r2SCAN+U gives Ru2VO4F2 (space group P21/c, #14) an energy of formation of -1.84 eV/atom.

optB86b-vdW gives AuSe2 (space group P2/c, #13) an energy of formation of -0.03 eV/atom.

r2SCAN+rVV10 gives Nb3Se2 (space group I4/mmm, #139) an energy of formation of -0.72 eV/atom.

r²SCAN gives AlPO4 (space group Cm, #8) an energy of formation of -1.78 eV/atom. As measured, AlPO4 (berlinite, P3121) has a formation enthalpy of -1733.9 kJ/mol, or -2.9951 eV/atom (single crystal, 298 K).

r2SCAN+U predicts that ZnCo2O4 (space group Fd-3m, #227) has an energy of formation of -1.44 eV/atom.

r2SCAN+U gives hausmannite (Mn3O4) an energy of formation of -2.06 eV/atom. In experiments on it, the formation enthalpy is -1387.8 kJ/mol (298 K).

r²SCAN predicts that VNi6Si (space group P4/mmm, #123) has an energy of formation of -0.31 eV/atom.

HSE06+D3 predicts that AgSbTe3 (space group C2) has an energy of formation of -0.07 eV/atom.

r²SCAN predicts that Ca3TiO5 (space group P-1, #2) has an energy of formation of -3.26 eV/atom.

r²SCAN predicts that Sc3B4C (space group C2/m) has an energy of formation of -0.80 eV/atom.

r²SCAN predicts that YSc3Fe6Si2 (space group P3m1) has an energy of formation of -0.38 eV/atom.

rev-vdW-DF2 gives Si2Te3 (space group P6122) an energy of formation of -0.02 eV/atom. Experimentally, Si2Te3 (P-31c) has a formation enthalpy of -18.3 kcal/mol, or -0.159 eV/atom (mass spectrometry of vapour).

r2SCAN+rVV10 gives ZnMnCrTe3 (space group I4mm, #107) an energy of formation of -0.36 eV/atom.

HSE06 gives CuAs2 (space group P21/c, #14) an energy of formation of -0.04 eV/atom.

PBE0 predicts that thorite (ThSiO4) has an energy of formation of -3.52 eV/atom. Measurements on it find a formation enthalpy of -2144 kJ/mol (powder, 298 K, oxide melt solution calorimetry).

GGA-PBEsol predicts that Ti4CoPd11 (space group Amm2, #38) has an energy of formation of -0.63 eV/atom.

r2SCAN+U predicts that PbFe2TeO6 (space group Cmc21, #36) has an energy of formation of -1.46 eV/atom.

r²SCAN gives Mo5N6 (space group P63/mcm) an energy of formation of -0.47 eV/atom.

r2SCAN+rVV10 predicts that Cu3SiTe (space group I4/mmm, #139) has an energy of formation of 0.03 eV/atom.

r²SCAN predicts that CaAl2HfO6 (space group C2/c, #15) has an energy of formation of -3.48 eV/atom.

GGA-PBEsol predicts that SrFe4C3 (space group P4/mmm, #123) has an energy of formation of 0.02 eV/atom.

r²SCAN gives MgMn2GaGe2 (space group P4mm, #99) an energy of formation of -0.17 eV/atom.

r²SCAN predicts that Ba2TiSiP4 (space group I-4) has an energy of formation of -0.92 eV/atom.

r²SCAN gives RuRe2O6 (space group Pbcn) an energy of formation of -1.50 eV/atom.

r²SCAN predicts that Ba2AlIO6 (space group Fm-3m) has an energy of formation of -2.16 eV/atom.

r²SCAN gives Ti3Mn4Al (space group Im-3m) an energy of formation of -0.21 eV/atom.

r²SCAN gives Co19NiAl15 (space group I4, #79) an energy of formation of -0.42 eV/atom.

r²SCAN gives Li4BaAl2P4 (space group Immm) an energy of formation of -0.94 eV/atom.

r²SCAN predicts that DyMo4Fe8 (space group I4/mmm, #139) has an energy of formation of 0.06 eV/atom.

r2SCAN+rVV10 predicts that Ni2MoSe5 (space group P3m1, #156) has an energy of formation of -0.46 eV/atom.

r²SCAN gives HfNb2O5 (space group P-1, #2) an energy of formation of -2.96 eV/atom.

r²SCAN gives Nb3N4 (space group C2/c, #15) (spin polarisation off) an energy of formation of -1.20 eV/atom.